DFT results

Crystal & Space group & Case & lab value & Theory & Intrinsic resistivity at 300 K [micro-ohm cm] \\
\hline
D022 TiAl3 & I4/mmm & - & TiAl3 (I4/mmm): resistivity = 20 μΩ cm (film, approximate value) & PBEsol & 9.9 \\
TaNbMoP3 & P3m1 & - & - & PBEsol & 24.4 \\
C15 ZrW2 & - & - & - & r2SCAN & 11.5 \\
fluorite-type CoSi2 & Fm-3m & +1.5% [001] uniaxial strain, lateral dimensions fixed & unstrained CoSi2 (Fm-3m): resistivity = 17.25 μΩ cm & PBEsol & 9.6 \\
AlB2-type MgB2 & - & at 5 GPa & MgB2 (P6/mmm) at ambient pressure: resistivity = 9.6 μΩ cm (polycrystal, 300 K) & r2SCAN & 5.7 \\
hcp Sc & P6_3/mmc & - & resistivity = 61 μΩ cm (hcp) & PBEsol & 41.3 \\
tetragonal YC2 & I4/mmm & -2% uniaxial strain parallel to [001] & unstrained YC2 (I4/mmm): resistivity = 30 μΩ cm & r2SCAN & 14.1 \\
TiTaB2 & P4/mmm & - & - & PBEsol & 6.2 \\